crystal & space group & system & method & formation energy [eV per atom] & measured \\
\hline
cubic FeNaO$_{2}$ & Fd-3m, cubic & - & r2SCAN+U & -1.39 & FeNaO2 (phase not stated): formation enthalpy = -1.7237 eV/atom (298 K) \\
orthorhombic CaO$_{2}$H$_{2}$ & Pmmn, orthorhombic & - & DFT-PBE & -1.78 & CaO2H2 (P-3m1): formation enthalpy = -986.09 kJ/mol (single crystal, 298.15 K, solution calorimetry) \\
cubic Al$_{2}$Li & Fd-3m, cubic & - & DFT-r2SCAN & -0.04 & - \\
NiAs-type ZrTe & P6$_{3}$/mmc, hexagonal & - & r2SCAN+D4 & -0.98 & - \\
RuOs2O6 & P42/mnm & - & DFT-PBEsol & -1.04 & - \\
Ba3Pt3F16 & P-1 & - & DFT-r2SCAN & -2.67 & - \\
orthorhombic PbPd$_{2}$ & Pnma, orthorhombic & - & DFT-r2SCAN & -0.27 & - \\
monoclinic MoK$_{2}$O$_{2}$S$_{2}$ & C2/m, monoclinic & - & DFT-PBE & -1.55 & - \\
rhombohedral BiPoF & R3m, rhombohedral & - & r2SCAN+rVV10 & -1.10 & - \\
monoclinic CoRbO$_{2}$ & C2/c, monoclinic & - & r2SCAN+U & -1.39 & - \\
Sr2FeTiO6 & R-3m & - & r2SCAN+U & -2.82 & - \\
tetragonal IrAgF$_{6}$ & P4$_{2}$/mcm, tetragonal & - & DFT-r2SCAN & -1.59 & - \\
orthorhombic CdCu$_{2}$Mn$_{4}$P$_{4}$ & Pmm2, orthorhombic & - & DFT-r2SCAN & -0.34 & - \\
hexagonal Zn$_{2}$CuCa$_{2}$As$_{3}$ & P6$_{3}$/mmc, hexagonal & - & DFT-HSE06 & -0.84 & - \\
Na2CrMn3As3 & C2/c & - & DFT-r2SCAN & -0.53 & - \\
tetragonal NiUSb$_{2}$ & P4/nmm, tetragonal & - & DFT-r2SCAN & -0.54 & - \\
triclinic Mo$_{2}$TlCl$_{7}$ & P-1, triclinic & - & r2SCAN+rVV10 & -1.23 & - \\
sodium hexafluorocobaltate(III) & P2$_{1}$/c, no. 14 & no spin & r2SCAN+U & -2.70 & - \\
orthorhombic Cu$_{2}$AsTe & Pmm2, orthorhombic & - & DFT-r2SCAN & 0.09 & - \\
orthorhombic Al$_{2}$Ga$_{4}$ZnTi$_{3}$ & Cmmm, orthorhombic & - & DFT-r2SCAN & -0.45 & - \\
SrRu3B2 & P6/mmm & no spin & DFT-r2SCAN & -0.19 & - \\
LiFeO2 & Pna21 & - & DFT-PBE & -1.67 & LiFeO2 (alloy, Fm-3m): formation enthalpy = -750.7 kJ/mol (solution calorimetry) \\
monoclinic PdMnAs & P2$_{1}$/m, monoclinic & - & DFT-r2SCAN & -0.35 & - \\
NaYNiRuO6 & P21 & - & r2SCAN+U & -2.00 & - \\